{"compound": "IrCu2", "space_group": "P-3m1", "system": "-3% biaxial strain in the (0001) plane", "method": "CHGNet 0.3.0 (machine-learned potential)", "volume per atom [Å^3/atom]": 13}
{"compound": "NiSnO3", "space_group": "R3c", "method": "rigid-ion Morse (force field)", "remark": "without LO-TO splitting", "highest optical phonon frequency at Γ [cm⁻¹]": 797}
{"compound": "RbKFeF4", "space_group": "P4/mmm, tetragonal", "method": "PBE+U", "magnetization M [Bohr magnetons per atom]": 0.0}
{"compound": "Hf3ZrS5Se3", "space_group": "Pm", "system": "+1.5% uniaxial strain along [100]", "method": "LDA", "remark": "doubtful: the gap is so narrow that the bands may be inverted", "hole effective mass mh* harmonically averaged over directions [m0]": 0.328}
{"compound": "NaCl-type CeTe", "system": "biaxially strained by +1.5% in the (001) plane, cell otherwise fixed", "method": "PBEsol", "electronic density of states near the Fermi level (within about 0.2 eV) [states/eV per atom]": 3.986, "Fermi velocity averaged over the Fermi surface [10⁵ m/s]": 0.964, "electron spin polarization in an energy window around EF [%]": 76.95, "maximum local spin moment [μB]": 0.859, "energy relative to the unstrained structure [meV atom⁻¹]": 6.946, "mean in-plane stress σ∥ (positive = tensile) [GPa]": 2.279, "lab value": "unstrained CeTe (NaCl structure, Fm-3m): ordered moment 0.2 μB (for Ce)"}
{"compound": "Ni2InSb", "space_group": "Immm", "system": "at 2 GPa", "method": "PET-OMat-S (machine-learned potential)", "lowest zone-center optical phonon frequency (negative if imaginary) [cm⁻¹]": 63.80}
{"compound": "CdI2-type HfSe2", "system": "ε_biax = -3% in the (0001) plane", "method": "CHGNet 0.3.0+D3(BJ) (machine-learned potential)", "energy relative to the unstrained structure [meV atom⁻¹]": 8.368, "mean in-plane stress σ∥ (positive = tensile) [GPa]": -1.802}
{"compound": "ZrSnGe4Si2O16", "space_group": "Cm, monoclinic", "system": "-1.6% [001] uniaxial strain", "method": "rigid-ion Morse (force field)", "volume per atom [Å^3/atom]": 10}
{"compound": "rock-salt ZnO", "space_group": "Fm-3m", "system": "+4.5% biaxial strain in the (001) plane", "method": "rigid-ion Morse (force field)", "volume per atom [Å^3/atom]": 10, "lab value": "unstrained ZnO (P63mc): volume 11.90 Å³/atom (298 K, diffraction)"}
{"compound": "Pt2Ni2SiGe3", "space_group": "Pm", "method": "r2SCAN", "volume per atom [Å^3/atom]": 15}
{"compound": "MnTe", "system": "free-standing 2D crystal", "method": "HSE03", "remark": "not the ground state; doubtful: this k-mesh is coarse for a metal", "work function [eV]": 4.5}
{"compound": "Al7P3As2Sb2", "space_group": "R3m", "system": "-3% biaxial strain in the (0001) plane", "method": "SevenNet-0 (machine-learned potential)", "volume per atom [Å^3/atom]": 23}
{"compound": "SrCaNb2O6", "space_group": "P4/mmm, tetragonal", "method": "PBEsol", "remark": "doubtful", "electronic density of states near the Fermi level (within about 0.2 eV) [states/eV per atom]": 0.243}
{"compound": "Hf3SiO8", "space_group": "P2/m", "system": "at 12 GPa", "method": "HSE06@PBE", "computed direct band gap [eV]": 5.075}
{"compound": "CdI2-type ZrSe2", "system": "with the lattice vectors of SnSe2", "method": "rVV10", "computed direct band gap [eV]": 0.783, "lab value": "unstrained ZrSe2 (P-3m1): smallest direct gap 1.61 eV"}
{"compound": "Cd2AsBr", "space_group": "R3m", "method": "TPSS", "computed VBM–CBM gap [eV]": 0.0}
{"compound": "MgCuO2", "space_group": "R-3m, rhombohedral", "method": "TPSS", "remark": "doubtful: it includes the strain energy of another functional's geometry", "E_form [eV atom⁻¹]": -1.6}
{"compound": "AlAsO4", "space_group": "P3221, trigonal", "method": "PBE", "volume per atom [Å^3/atom]": 15, "lab value": "volume 13.66 Å³/atom (diffraction)"}
{"compound": "Zn3S2Se", "space_group": "P3m1, trigonal", "system": "ε_biax = +2.4% in the (11-20) plane", "method": "GW (G₀W₀@PBEsol)", "computed direct band gap [eV]": 1.945}
{"compound": "rhombohedral perovskite CsGeCl3", "system": "ε_biax = -0.75% in the (0001) plane", "method": "PBE", "lowest zone-center optical phonon frequency (negative if imaginary) [cm⁻¹]": 24.66}
{"compound": "InBP2", "space_group": "P-4m2, tetragonal", "method": "PET-MAD-S 1.6 (machine-learned potential)", "polycrystalline shear modulus in the Voigt-Reuss-Hill approximation [GPa]": 55.23, "E_VRH [GPa]": 141.0, "elastic stiffness constant C11 [GPa]": 175.9, "elastic stiffness constant C12 [GPa]": 51.01, "elastic stiffness constant C13 [GPa]": 74.94, "elastic stiffness constant C33 [GPa]": 200.1}
{"compound": "In2AlSb2As", "space_group": "P3m1, trigonal", "system": "ε_biax = +2.4% in the (0001) plane", "method": "PBE", "volume per atom [Å^3/atom]": 33}
{"compound": "Ru3CoSi6", "space_group": "P-4c2", "method": "PBE", "E_form [eV atom⁻¹]": -0.5}
{"compound": "In2GaYN4", "space_group": "Pm, monoclinic", "system": "+1% [001] uniaxial strain", "method": "r2SCAN", "longest center-to-vertex distance in the In coordination polyhedron [angstrom]": 2.182, "mean strain normal to the load axis [%]": -0.385}
{"compound": "RhRu2Ag", "space_group": "P3m1", "system": "on the lattice of RhCo2Ag", "method": "PBEsol", "mean nearest-neighbor separation [angstrom]": 2.558, "average of the 12 shortest interatomic distances from the Ru site [angstrom]": 2.613}
{"compound": "Ag", "space_group": "Fm-3m, cubic", "method": "r2SCAN", "volume per atom [Å^3/atom]": 17, "lab value": "volume 17.05 Å³/atom (293 K, diffraction)"}
{"compound": "In2NbSbO8", "space_group": "Cm", "method": "PBEsol", "polycrystalline shear modulus in the Voigt-Reuss-Hill approximation [GPa]": 35.70, "E_VRH [GPa]": 99.38, "Poisson's ratio (Hill)": 0.392, "longitudinal sound velocity vl (polycrystalline) [km/s]": 6.006, "polycrystalline transverse sound velocity [km/s]": 2.533}
{"compound": "CdZnSSe", "space_group": "P3m1, trigonal", "system": "ε_biax = +1.2% in the (0001) plane", "method": "PBE+D3(BJ)", "energy relative to the unstrained structure [meV atom⁻¹]": 2.196, "mean in-plane stress σ∥ (positive = tensile) [GPa]": 1.238}
{"compound": "L12 Ni3Ga", "system": "with the lattice vectors of Ni3Si", "method": "PBE", "elastic stiffness constant C12 [GPa]": 212.1, "elastic stiffness constant C44 [GPa]": 144.6, "maximum local spin moment [μB]": 0.259, "Poisson's ratio (Hill)": 0.330, "longitudinal sound velocity vl (polycrystalline) [km/s]": 6.254, "polycrystalline transverse sound velocity [km/s]": 3.152, "lab value": "unstrained Ni3Ga (Pm-3m): C12 123.2 GPa (rectangular parallelepiped resonance), C44 107.5 GPa (rectangular parallelepiped resonance)"}
{"compound": "Hf2TiMoSi4", "space_group": "Pm, monoclinic", "system": "ε_biax = -2% in the (001) plane", "method": "SevenNet-l3i5 (machine-learned potential)", "volume per atom [Å^3/atom]": 16}
{"compound": "α-PbO2-type SnO2", "space_group": "Pbcn", "method": "LDA", "remark": "doubtful", "hole effective mass mh* harmonically averaged over directions [m0]": 2.188}
{"compound": "FeIr3Ni3Ge", "space_group": "P4mm", "method": "MACE-MPA-0 (machine-learned potential)", "remark": "not the ground state", "polycrystalline shear modulus in the Voigt-Reuss-Hill approximation [GPa]": 89.97, "E_VRH [GPa]": 238.6, "elastic stiffness constant C11 [GPa]": 326.7, "elastic stiffness constant C12 [GPa]": 170.0, "elastic stiffness constant C13 [GPa]": 192.8, "elastic stiffness constant C33 [GPa]": 293.2}